First-principles data

B3LYP run on Ca2SnGeSe4 [P2/m] finished: volume = 27.2 Å³/atom
DFT-LDA run on tetragonal ordered CaS0.8Se0.2 [I4/mmm, no. 139] (remark: doubtful) finished: mean electron mass = 0.37 m_e
HSE06 hybrid DFT run on tetragonal MoGe [P4/nmm, no. 129] finished: density of states within about 0.2 eV of the Fermi level = 0.205 states/eV per atom, mean Fermi velocity = 5.806 10⁵ m/s
SevenNet-0 (machine-learned potential) run on hexagonal TiGe2 [P6222, no. 180] finished: lowest optical phonon at the zone centre (negative if imaginary) = 73.53 cm⁻¹
GGA-PBEsol run on tetragonal Rb2CdZrO4 [I-4, no. 82] finished: hole mass (harmonic mean over directions) = 3.012 m_e, shear modulus (Hill average) = 11.59 GPa, Young's modulus (Hill average) = 31.68 GPa, elastic constant C11 = 88.44 GPa, elastic constant C12 = 34.43 GPa
rev-vdW-DF2 run on trigonal WMoS3Se [P3m1, no. 156], +2.4% uniaxial strain along [0001] finished: energy relative to the unstrained cell = 1.084 meV/atom, uniaxial stress, positive in tension = 0.963 GPa
HSE06 hybrid DFT run on Ba2In2O5 [Ima2] finished: theoretical band gap = 2.20 eV; vs experimental value: optical gap = 2.94 eV (at an unstated temperature, by diffuse reflectance spectroscopy, on a polycrystal)
r2SCAN meta-GGA run on monoclinic ordered GaP0.5As0.5 [P21/m, no. 11] finished: lattice constant a = 6.797 Å, lattice constant b = 3.924 Å, lattice constant c = 6.884 Å, density = 4.699 g/cm³, mean distance to the nearest neighbour = 2.354 Å, β of the conventional cell = 109.2 °